Simulation summary

LiBaBr3 [Ama2]; r²SCAN; total magnetic moment per atom 0.00 μB per atom
SrZrN2 [R-3m]; HSE06, on the structure from r²SCAN+rVV10, of the electrons alone, at long wavelengths; HSE06-calculated refractive-index anisotropy Δn 0.201; n_HSE06 2.795
PtAg3 [Pm-3m]; anisotropic Eliashberg theory in r²SCAN; anisotropic Eliashberg Tc (r2SCAN) 0.0 K
Ba2CuPdF2 [R3m]; PBEsol; electrical resistivity at 300 K 19.2 μΩ-cm
Cr2Se2S [C2/m]; HSE06; theoretical band gap 0.68 eV
Bi4O7 [P212121]; HSE06; theoretical band gap 1.95 eV; vs measured: Bi4O7 (P-1): band gap 1.82 eV (powder, UV-vis diffuse reflectance)
Ba3Sc2O5Te [P4/mmm]; HSE06; total magnetic moment per atom 0.00 μB per atom
K2MgCdP2 [Ibam]; r²SCAN+rVV10; total magnetic moment per atom 0.00 μB per atom
cesium trifluoride [R-3m]; r²SCAN with independent particles and HSE06's gap, at long wavelengths; long-wavelength birefringence in the independent-particle approximation 0.978; long-wavelength refractive index (IPA) 1.81
LiCd2Br2Cl3 [P3m1]; r²SCAN+D4; static dielectric constant κ 7.8
Ta2HSe4 [R3m]; r²SCAN with spin-orbit coupling; average spin splitting at the Fermi level (r2SCAN) 209 meV
CaY3ScSi3 [P-6c2]; r²SCAN; E_f -0.74 eV atom⁻¹